First-principles data

Crystal & Symmetry & Case & Theory & Remark & Result & measured \\
\hline
ordered Mg$_{0.5}$Zn$_{0.5}$O & Pmc2$_1$, No. 26 & under uniaxial strain of -0.8% in the [100] direction & DFT (LDA) & doubtful & hole mass (harmonic mean over directions) 1.030 m_e & - \\
rubidium-intercalated graphite (RbC$_8$) & - & - & revPBE & doubtful & density of states within about 0.4 eV of the Fermi level 0.181 states/eV per atom & - \\
Ga$_2$InN$_2$Sb & P3m1, No. 156 & - & LAK & doubtful: it includes the strain energy of another functional's geometry & formation energy -0.1 eV per atom & - \\
In$_2$CS & P3m1, No. 156 & ε$_{biax}$ = +2% in the (0001) plane & r2SCAN+D3(BJ) & - & volume 21 Å³ per atom & - \\
ordered Cd$_{0.75}$Zn$_{0.25}$Se & P2$_1$, No. 4 & - & PET-OMAD-S+D3(BJ) (machine-learned potential) & - & bulk modulus 58 GPa & - \\
Ge$_2$Sb$_2$S$_5$ & - & two-dimensional crystal & DFT-PBEsol & - & calculated band gap 0.5 eV & - \\
ordered In$_{0.75}$Al$_{0.25}$N & Cm, No. 8 & ε$_{biax}$ = +1.5% in the (001) plane & RPBE & - & hole mass (harmonic mean over directions) 0.166 m_e; energy relative to the unstrained cell 4.113 meV/atom; mean in-plane stress, positive in tension 2.929 GPa & - \\
SrBi$_2$Cr$_2$O$_7$ & C2, No. 5 & - & DFT-r2SCAN & - & largest spin moment on one atom 2.800 μB & - \\
PbGeSiN$_4$ & Pm, No. 6 & - & DFT-PBE & doubtful: it includes the strain energy of another functional's geometry & formation energy 0.2 eV per atom & - \\
BaAlGe & P$\bar{6}$m2, No. 187 & - & PBE+D3(BJ) & - & density of states within about 0.2 eV of the Fermi level 0.540 states/eV per atom; mean Fermi velocity 4.502 10⁵ m/s & - \\
hexagonal close-packed Ir & - & under an applied pressure of 15 GPa & DFT-r2SCAN & - & lowest optical phonon at the zone centre (negative if imaginary) 132.5 cm⁻¹ & - \\
Ga5NP4 & R3m & - & MACE-MPA-0 (machine-learned potential) & - & bulk modulus 82 GPa & - \\
hunchunite (Au$_2$Pb) & - & - & SevenNet-0 (machine-learned potential) & - & volume 22 Å³ per atom & volume = 20.75 Å³/atom (diffraction) \\
W2MoO9 & Cmmm & - & DFT-PBE & doubtful & electron effective mass 0.23 electron masses & - \\
Na3NbO8 & I-42m & - & WC & doubtful: it includes the strain energy of another functional's geometry & formation energy -1.4 eV per atom & - \\
Pd$_3$Ge & Pm$\bar{3}$m, No. 221 & - & revTPSS & - & mean Fermi velocity 2.517 10⁵ m/s & - \\
ordered Zr$_{0.5}$Ti$_{0.5}$Se$_2$ & Pmmn, No. 59 & - & PBEsol+U+D3(BJ)-ATM & doubtful: it relaxed to a cell whose proportions differ from the given one's by over 8% & volume 23 Å³ per atom & Zr0.5Ti0.5Se2 (P2/m): volume = 23.13 Å³/atom (diffraction) \\
GeC$_3$ & P$\bar{6}$m2, No. 187 & cell parameters taken from SiC$_3$ & DFT-HSE06 & doubtful: the step to a band edge, which was taken from another method's bands, may not hold here & calculated band gap 0.0 eV & - \\
HfSi$_4$CGe$_4$ & R3m, No. 160 & - & PET-MAD-S 1.6 (machine-learned potential) & - & volume 20 Å³ per atom & - \\
Sr2HgB2O6 & R-3m & - & PET-OMAD-S+D3(BJ) (machine-learned potential) & - & volume 13 Å³ per atom & - \\
CSnO$_4$ & R$\bar{3}$m, No. 166 & under an applied pressure of 8 GPa & DFT-PBE & doubtful & density of states within about 0.4 eV of the Fermi level 0.378 states/eV per atom & - \\
PtBi$_2$ & P31m, No. 157 & ε$_{biax}$ = -1% in the (0001) plane & DFT-PBE & - & lattice constant a 6.610 Å; lattice constant c 6.395 Å; density 12.62 g/cm³; mean distance to the nearest neighbour 2.821 Å; shortest distance from Pt to its first shell of neighbours 2.782 Å; longest distance from Pt to its first shell of neighbours 2.977 Å & unstrained PtBi2 (pyrite, Pa-3): density = 13.526 g/cm³ (298 K); unstrained PtBi2 (trigonal layered, noncentrosymmetric P31m): a = 6.571, c = 6.171 Å (single crystal, single-crystal X-ray diffraction) \\
BaCu$_2$PBr & I4mm, No. 107 & - & PBE+D4 & doubtful: the gap is so narrow that the bands may be crossed or inverted & calculated band gap 0.1 eV & - \\
TiNbO$_4$ & Pmn2$_1$, No. 31 & ε$_{biax}$ = -1.2% in the (100) plane & SevenNet-l3i5 (machine-learned potential) & - & volume 11 Å³ per atom & - \\